CO2 (No. 136) was studied in LDA, where its polycrystalline shear modulus in the Voigt-Reuss-Hill approximation equals 11.73 GPa, its VRH-averaged elastic modulus E equals 30.53 GPa, its second-order elastic constant C11 equals 30.12 GPa, its second-order elastic constant C12 equals 19.10 GPa and its second-order elastic constant C13 equals 25.15 GPa. In the lab, CO2 (solid, Pa-3) shows a Young's modulus of 13.12 GPa (80 K).
Ni5Mn2Sb (I4/mmm) was studied in SevenNet-0 (machine-learned potential) (remark: doubtful: it relaxed to a cell whose proportions differ from the given one's by over 8%), where its bulk modulus B0 equals 167 GPa.
Tl2Cu2SnSe4 (C2/m) was studied in SevenNet-0 (machine-learned potential), where its lowest zone-center optical phonon frequency (negative if imaginary) equals 19.73 cm⁻¹.
VMnCoNi (Pmmm) was studied in SevenNet-0 (machine-learned potential) (remark: doubtful: it relaxed to a cell whose proportions differ from the given one's by over 8%), where its volume per atom equals 11.5 Å³/atom.
PdCo2Nb3Si3 (No. 156) was studied in SevenNet-l3i5 (machine-learned potential), where its bulk modulus B0 equals 155 GPa.
Pb4Fe (No. 124) was studied in LDA, where its spin polarization near EF equals -20.72 % and its maximum atom-resolved spin moment equals 1.889 Bohr magnetons.
MgZnO2 (Pna21) was studied in PBEsol, where its formation energy equals -2.11 eV/atom.
Within MS-B86bl, SnCaCs2O4 (No. 1) (remark: doubtful: it includes the strain energy of another functional's geometry) is found to have a formation energy of -1.64 eV/atom.
AgCd6Sn (P4/mmm) was studied in PET-MAD-S 1.6 (machine-learned potential), where its formation energy equals 0.03 eV/atom.
Within PBEsol, Ga5FeU (No. 123) (under uniaxial strain of +3% in the [110] direction) (remark: doubtful) is found to have a computed energy gap of 0.00 eV. Measurements on unstrained Ga5FeU (P4/mmm) find a band gap of 0 eV (a metal, no gap).
Within LDA, Sc2GeSe (No. 156) (cell parameters taken from Sc2GeTe) is found to have a DOS near EF (about ±0.2 eV) of 0.575 states/eV per atom.
Within M06-SX, NiAs-type MgTe (+3% equibiaxial strain in (0001)) is found to have an electron effective mass m* of 0.27 m₀.
Within OFR2, Co3Ir (No. 44) is found to have a magnetic moment per atom of 1.32 μB/atom.
In2O3 (No. 62) was studied in r²SCANh, where its computed energy gap equals 1.58 eV. Experimentally, In2O3 (cubic, Ia-3) has a band gap of 2.6 eV (indirect, forbidden).
RhKCsF6 (No. 156) was studied in HSE06, where its maximum atom-resolved spin moment equals 0.806 Bohr magnetons.
Within HISS, MnLaGe (No. 59) (parallel magnetic moments) is found to have a computed energy gap of 0.00 eV.
Nb8Au (I4/mmm) (-1% biaxial strain in the (001) plane) was studied in PBEsol, where its DOS near EF (about ±0.2 eV) equals 0.867 states/eV per atom, its strain energy Es equals 3.155 meV per atom and its mean biaxial stress (tension positive) equals -2.758 GPa.
Eu2Co3RuSi4 (C222) (+2% uniaxial strain along [010]) was studied in r²SCAN, where its volume per atom equals 16.0 Å³/atom.
Within r²SCAN+D3(BJ), RuOCl2 (No. 71) (under 4 GPa pressure) is found to have a DOS near EF (about ±0.2 eV) of 0.239 states/eV per atom and an average electron speed at the Fermi level of 7.340 10⁵ m/s.
Within HSEsol, AgNiTi4 (No. 123) (-1% equibiaxial strain in (110)) is found to have a volume per atom of 15.2 Å³/atom.
Within HSE06, PtI2Br (No. 15) (+2% (001) biaxial strain, out-of-plane dimension fixed) is found to have a computed energy gap of 1.11 eV.
Within r²SCAN+D3(BJ), C4H4N6S2 (No. 15) (under 2 GPa pressure) (remark: doubtful: two programs disagree under rVV10) is found to have an electron effective mass m* of 4.19 m₀.
Na2H4InO4F (No. 129) was studied in LDA, where its electron effective mass m* equals 0.52 m₀.
Within GAM, Mg3FeLu4 (No. 123) (cell parameters taken from Lu4FeZn3) is found to have a DOS near EF (about ±0.2 eV) of 0.872 states/eV per atom.
Within HSE06, Hg2Cd2MgTe5 (No. 119) (under uniaxial strain of -2% in the [001] direction) is found to have a lattice parameter a of 4.668 Å, a lattice constant c of 31.99 Å, a crystal density of 6.137 g/cm^3, a mean NN distance of 2.824 Å, a smallest first-neighbour distance of tellurium of 2.795 Å and a largest Te–ligand distance in the first coordination shell of 2.842 Å.
BSe (No. 166) was studied in PET-OMat-S (machine-learned potential) (remark: doubtful: it includes the strain energy of another functional's geometry), where its formation energy equals -0.15 eV/atom.
Within GAM, ZrFePt4 (F-43m) is found to have a DOS near EF (about ±0.2 eV) of 1.089 states/eV per atom, a spin polarization near EF of -61.27 % and a maximum atom-resolved spin moment of 3.300 Bohr magnetons.
Within optPBE-vdW, KZnInCl6 (P312) is found to have a hole eff. mass (directional harmonic avg.) of 2.535 m₀, a polycrystalline shear modulus in the Voigt-Reuss-Hill approximation of 8.65 GPa, a VRH-averaged elastic modulus E of 22.97 GPa, a second-order elastic constant C11 of 47.03 GPa and a second-order elastic constant C12 of 23.76 GPa.
Within r²SCAN, YGeTaO6 (No. 162) (remark: doubtful) is found to have a hole eff. mass (directional harmonic avg.) of 3.901 m₀.
C16H8Br2P2O2 (No. 14) was studied in r²SCAN+rVV10 (remark: doubtful: the cells may differ in a second way, such as a distortion that only some of them made, so their differences needn't come from the stated change), where its hole eff. mass (directional harmonic avg.) equals 0.552 m₀.
monoclinic Ag2CO3 was studied in LAK, where its electron effective mass m* equals 0.66 m₀.
CdSc2Zr (P4/mmm) (+2.25% biaxial strain in the (001) plane, other dimensions held) was studied in PET-OMat-S (machine-learned potential), where its strain energy Es equals 9.913 meV per atom and its mean biaxial stress (tension positive) equals 2.994 GPa.